revTPSS run on In2SbBi [P4mm], under biaxial strain of -1.2% in the (110) plane (remark: doubtful) finished: average DOS within approximately ±0.2 eV of the Fermi level = 0.339 states/eV per atom
DFT-PBEsol run on PtSi (platinum silicide) [P213] finished: average volume per atom = 15 Å^3/atom; vs experiment: PtSi (Pnma): volume 14.95 Å³/atom (diffraction)
PBE+D3(BJ) run on LiAlI4 (lithium tetraiodoaluminate) [I41md] finished: CBM effective mass = 0.41 mₑ
SevenNet-0 (machine-learned potential) run on Sr2RuSnO6 [I4/m], under uniaxial strain of -0.8% in the [001] direction finished: strain-induced change in total energy = 0.464 meV atom⁻¹, stress along the uniaxial loading direction (positive for tension) = -1.411 GPa